1. Ru4IrNiAl4 in P4mm, neutral Ni-on-Ir antisite, 40-atom cell: DFT-HSE06 density of states within about 0.4 eV of the Fermi energy 0.527 states/eV per atom
2. Ta3VN4 in P-6m2, neutral V vacancy, 32-atom cell, from the pure elements: MS-B86bl (remark: doubtful) defect formation energy 3.95 eV
3. cotunnite PbCl2 in Pnma, No. 62, (001) facet, t_film = 10.0 Å: DFT-HSE06 computed electronic band gap 3.79 eV [lab value: PbCl2 (Pnma): band gap = 4.86 eV (probably a direct gap, at an unstated temperature, from optical spectra, on microcrystals embedded in NaCl)]
4. La8As5S3 in R-3m, No. 166: r2SCAN+D3(BJ)-ATM density of states within about 0.4 eV of the Fermi energy 0.336 states/eV per atom
5. Sr2Pt4Ga3Bi in C222: DFT-PBEsol lattice constant a 6.303 Å, length of lattice vector b 6.328 Å, c 10.41 Å
6. Sc2InS, (11-20) film, about 9 Å thick (on the ordered crystal's own axes): DFT-PBEsol vacuum work function 2.97 eV
7. Al3PAs2 in Imm2, (010) surface, 6.0 Å film: TPSS conduction band minimum below the vacuum level 5.08 eV
8. SnTe2 (tin telluride) in R-3m, No. 166: SCAN+rVV10 volume per atom 31.2 Å^3/atom
9. LaCrS3 (lanthanum chromium sulfide) in Pnma, No. 62: DFT-r2SCAN highest spin moment of any atom 2.892 μB
10. Sr5Ge3 (strontium germanide) in I4/mcm, No. 140, Ge-site Si (Si_Ge) (8-fold site), sublattice concentration 1/12: rVV10 density of states within about 0.4 eV of the Fermi energy 0.562 states/eV per atom
11. In3P2As in Pmn21, (100) surface, 10.5 Å film: DFT-PBEsol ionization energy 5.08 eV
12. SrCuMnTe3 (strontium copper manganese telluride) in P21/m, No. 11, (001) facet, t_film = 9.0 Å: DFT (LDA) density of states within about 0.2 eV of the Fermi energy 0.488 states/eV per atom, DOS spin polarization near E_F 83.17 %, highest spin moment of any atom 4.013 μB
13. Rb2Sr4Bi2O9F in Cm, No. 8, dopants on mutually distant sites: DFT-PBEsol computed largest energy gap near the Fermi level 1.130 eV, computed highest occupied to lowest unoccupied eigenvalue gap 0.546 eV
14. Cd6S2Se3Te in P3m1, No. 156, neutral native Se interstitial (Se_i), relative to the pure elements, supercell of 48 atoms: DFT-r2SCAN defect formation energy 1.52 eV
15. TiTaNi2Al3Si in Pmm2, No. 25: DFT-r2SCAN θ_D from elastic constants 425.1 K
16. Ca2SnO4 in Pbam, Y substituting for Sn, 1 in 4: r2SCAN+D3(BJ) total magnetic moment per cell 0.999 μB, highest spin moment of any atom 0.324 μB
17. NaAlSe2 in C2/m, neutral Se vacancy (4-fold site), 32-atom cell, from the pure elements: DFT (LDA) (remark: doubtful: it includes the strain energy of another functional's geometry) defect formation energy 3.09 eV
18. Ti4Ru5Sn in P4/mmm, (110) surface, 8.7 Å film: DFT-HSE06 computed electronic band gap 0.00 eV
19. NpSb in Fm-3m: MS-PBEl net magnetization 1.96 μ_B/atom
20. Sc4TiN5 in I4/mmm, neutral Ti vacancy, 50-atom cell, from the pure elements: SCAN+rVV10 (remark: doubtful: it includes the strain energy of another functional's geometry) defect formation energy 4.52 eV
21. YZrZn2 in Fm-3m, La substituting for Y, 1 in 8: DFT-r2SCAN substitution energy E_sub 0.68 eV
22. Be2HgZnS4 in Cm: DFT-PBEsol E_form -0.71 eV atom⁻¹
23. ordered Mg0.25Cd0.75Te in I-42m, No. 121, neutral missing Te atom (v_Te), relative to the pure elements, supercell of 32 atoms: PET-OMat-S (machine-learned potential) defect formation energy 2.71 eV
24. Pd5CuAs (palladium copper arsenide) in P4/mmm, No. 123, neutral missing Pd atom (v_Pd) (11-fold site), relative to the pure elements, supercell of 28 atoms: WC (remark: doubtful: it includes the strain energy of another functional's geometry) defect formation energy 1.27 eV